Computed values

Within HSE06+D3, C5H5N3S (P-1, triclinic) is found to have a calculated E_g (direct) of 3.099 eV.
Cs2S5 (C2/m, monoclinic) was studied in HSE, where its calculated E_g (direct) equals 2.355 eV.
SrCuTeF (P4/nmm) was studied in GW (G0W0 from r2SCAN), where its calculated E_g (direct) equals 2.417 eV.
C14H18Br2At2N2 (P-1) (-0.75% uniaxial strain along [100]) was studied in B1WC, where its calculated E_g (direct) equals 3.488 eV.
Within HSE06+D3(BJ), C7H5Br2NO2 (P-1, triclinic) (at 2 GPa) is found to have a calculated E_g (direct) of 3.766 eV and a directionally averaged hole effective mass (harmonic mean) of 2.291 m_e.
Within HSE06+D3, SOCl2 (P2_1/c, monoclinic) (at 2 GPa) is found to have a calculated E_g (direct) of 5.030 eV.
TlIBr6 (P-1, triclinic) (on the lattice of KIBr6) was studied in RS-DDH, where its calculated E_g (direct) equals 3.086 eV.
Within GGA-PBEsol, Ga2Al2B3As7 (R3m, rhombohedral) (-1.5% biaxial strain in the (0001) plane) (remark: doubtful: the gap is so narrow that the bands may be crossed or inverted) is found to have a calculated E_g (direct) of 0.137 eV.
Within HSE, Na2CAs2 (I4/mmm, tetragonal) is found to have a calculated E_g (direct) of 1.377 eV and a median optical transition energy E_med of 2.790 eV.
C5H6N2O5 (P-1) (at 6 GPa) was studied in evGW0@r2SCAN, where its calculated E_g (direct) equals 5.015 eV.
CBr2Se4 (Pna2_1, orthorhombic) was studied in HSE06+D3(BJ), where its calculated E_g (direct) equals 2.366 eV.
Within HSE06@PBE, PtS (P42/mmc) is found to have a calculated E_g (direct) of 1.572 eV. In experiments on it, the optical gap is 1.4 eV (at an unstated temperature, by diffuse reflectance).
HfZr2SiC4 (P3m1, trigonal) (at 10 GPa) was studied in GGA-PBEsol, where its calculated E_g (direct) equals 0.825 eV.
Cu2CdGeTe4 (I-42m) (+2% uniaxial strain along [001], other dimensions held) was studied in HSE, where its calculated E_g (direct) equals 0.611 eV.
Within SCAN+rVV10, Zn2Ga2S2Se3 (P-3m1) is found to have a calculated E_g (direct) of 0.811 eV.
Within TASK, ordered Si0.5Sn0.5 (P3m1, trigonal) (-2.25% biaxial strain in the (0001) plane, other dimensions held) is found to have a calculated E_g (direct) of 1.327 eV.